Static dielectric constant: calculated and measured

zinc-blende InAs (F-43m)
- experiment: 15.15 (4 K, infrared optical data)
- calculated, HSE06+D3: 13.8
- calculated, HSEsol: 14.7
- calculated, DFT-HSE06: 15.2

bismuthinite (Bi2S3) (Pnma)
- experiment: 100 (single crystal)
- calculated, PBE0: 59.3
- calculated, DFT-PBE: 62.7
- calculated, DFT (LDA): 69
- calculated, DFT-r2SCAN: 63.7
- calculated, DFT-HSE06: 59.1

zinc-blende AlP
- experiment: 9.8 (zincblende, 298 K)
- experiment: 9.9 (zincblende)
- calculated, DFT-PBE: 10.41
- calculated, DFT-HSE06: 9.36
- calculated, DFT-PBEsol: 10.52
- calculated, DFT (LDA): 10.48
- calculated, revPBE+D3: 9.99

rhombohedral Sb2Te3 (R-3m)
- experiment: 168 (in the basal plane)
- experiment: 36.5 (trigonal, along c)
- calculated, HSEsol: 186
- calculated, r²SCAN+D4: 154
- calculated, DFT-r2SCAN: 145
- calculated, r²SCAN+D3: 157
- calculated, DFT-HSE06: 145